Computed values

HSE06 predicts that BaLaCuO2(BO3) (P4bm) has a calculated E_g^dir of 3.54 eV.

r2SCAN gives HfMoN3 (Cmcm) a modulus of rigidity (G) of 153 GPa and a modulus of elasticity of 393 GPa.

a hybrid's calculation of manganese's light (HSE06 ΔSCF on r2SCAN+U's structure, scaled to measurement) predicts that KZnZrF7 (Cmcm) has an emission energy E_em of Mn²⁺ of 2.28 eV.

HSE06 predicts that Li2HgSiO4 (Pnma) has a calculated E_g^dir of 3.42 eV.

r2SCAN gives Zn11 Zr1 (I4₁/amd) a formation energy of -0.12 eV atom⁻¹.

RPBE predicts that a (131)-oriented Ga1 Te2 Y3 surface (C2/m) (remark: on (131), next to Ga and Y) has a ΔE‡(N₂* dissociation, RPBE) of 1.12 eV.

r2SCAN+rVV10 predicts that Cl2 N1 Ta1 (C2/m) has a volume of 23.4 A^3/atom.

r2SCAN gives Ge1 Ni1 Yb1 (Pnma) a formation energy of -0.70 eV atom⁻¹.

r2SCAN+rVV10 predicts that Cd3 Mg1 Te4 (Amm2) has a volumetric mass density of 5.28 g cm⁻³, a ΔE vs. competing phases of 2 meV/atom and a cohesive energy of the solid of 2.62 eV atom⁻¹.

r2SCAN gives NaW3C2N2 (P63/mmc) a formation energy of -0.37 eV atom⁻¹.

r2SCAN gives H at an interstitial site in La3 N30 Ti20 (P2/m) an E_bind (single H interstitial) of 1.94 eV, a lattice volume expansion due to a single hydrogen interstitial of -0.6 Å³ and a net cell magnetic moment change ΔM for one added H atom of 0.00 μB.

r2SCAN+U predicts that Mn2 O12 Sn1 Ti3 (Cmmm) has a modulus of rigidity (G) of 118 GPa and a modulus of elasticity of 303 GPa.

r2SCAN+D4 predicts that O12 S1 Te3 (P2₁) has a volume of 11.9 A^3/atom.

DD-r2SCANH with spin-orbit coupling gives Be1 Te4 Zn3 (P3m1) a calculated electronic band gap of 2.53 eV.

r2SCAN predicts that a (221̄)-oriented Ge2 Mg1 Ni1 O6 surface (C2/c) has a surface energy per unit area of 1.17 J m⁻².

r2SCAN+U+rVV10 gives the (301) surface of Cu(NO3)2 (I41/a) (remark: may be polar) a surface energy per unit area of 0.27 J m⁻².